First-principles data

PBEsol predicts that ScAlN2 (R-3m) (+2.25% shear strain between [0001] and [11-20]) has a frequency of the lowest Γ-point optical mode (negative values denote imaginary frequencies) of 210.5 cm⁻¹, a mean electronic dielectric constant ε<sub>∞</sub> of 8.051 and a directionally averaged long-wavelength refractive index of 2.837.
PBEsol predicts that chalcopyrite copper gallium telluride (I-42d, no. 122) has a density ρ of 6.017 g/cm3, an average nearest-neighbour interatomic distance of 2.568 Å, a unit-cell edge length a of 5.988 Å, a unit cell dimension c of 11.96 Å and a mean Ga-site bond distance (CN = 4) of 2.642 Å. Experimentally, it has a density of 5.95 g/cm³ (chalcopyrite, 298 K) and a = 6.013, c = 11.92 Å (chalcopyrite).
LDA predicts that tetragonal ordered AlP<sub>0.5</sub>As<sub>0.5</sub> (P-4m2, no. 115) ((001)-plane biaxial strain: +3%) has a strain energy per atom of 13.88 meV/atom and a direction-averaged in-plane stress σ<sub>ip</sub> (positive for tension) of 3.400 GPa.
PBEsol gives rock-salt LaAs (Fm-3m) a Voigt–Reuss–Hill shear modulus of 41.90 GPa, a Young's modulus E in the Hill approximation of 105.1 GPa, an elastic stiffness c11 of 168.5 GPa, an elastic stiffness c12 of 22.66 GPa, an elastic stiffness c44 of 28.41 GPa and a maximum phonon frequency at Γ (simulation cell) of 153.5 cm⁻¹.
HSE06 gives rock-salt LaP (Fm-3m) a calculated VBM–CBM gap of 0.00 eV.
PET-OMAD-S (machine-learned potential) predicts that tetragonal Ge<sub>2</sub>Si (I4<sub>1</sub>/amd, no. 141) ((001)-plane biaxial strain: +2%) has an orientation-averaged phonon thermal conductivity at 300 K of 44.73 W/m-K, a κ<sub>L</sub> perpendicular to c at 300 K of 51.64 W/m-K, a c-axis lattice thermal conductivity at 300 K of 30.91 W/m-K and an average κ<sub>L</sub> at 300 K (isotopically pure) of 52.55 W/m-K.
EAM (force field) gives Ag (Fm-3m) an average volume per atom of 17.1 Å^3/atom. As measured, it has a volume of 17.06 Å³/atom (diffraction).
revPBE+D3(BJ) predicts that tetragonal silicon dioxide (I4<sub>1</sub>/amd, no. 141) has a formation enthalpy of -2.57 eV/atom. As measured, SiO2 (alpha, P3121) has a formation enthalpy of -910.94 kJ/mol, or -3.1471 eV/atom (298 K).
PBE gives trigonal ZrWN (P3m1, no. 156) a density of electronic states g(E) within roughly 0.2 eV on either side of the Fermi level of 0.314 states/eV per atom and a mean carrier speed at the Fermi energy of 6.258 10⁵ m/s.
r²SCAN gives B11 TiAg an average volume per atom of 17.1 Å^3/atom. Measurements on TiAg (P4/mmm) find a volume of 17.17 Å³/atom (diffraction).
r²SCAN predicts that Nb<sub>2</sub>AlC MAX phase (P6<sub>3</sub>/mmc, no. 194) has an average volume per atom of 14.5 Å^3/atom.
EAM (force field) predicts that monoclinic TaWMo<sub>2</sub> (P2/m, no. 10) has a Voigt–Reuss–Hill shear modulus of 115.2 GPa, a Young's modulus E in the Hill approximation of 301.1 GPa, a ν (Hill average) of 0.308, a speed of sound (longitudinal, polycrystalline) of 5.394 km/s, a shear sound speed (polycrystalline) of 2.843 km/s and a θ<sub>D</sub> from elastic constants of 373.9 K.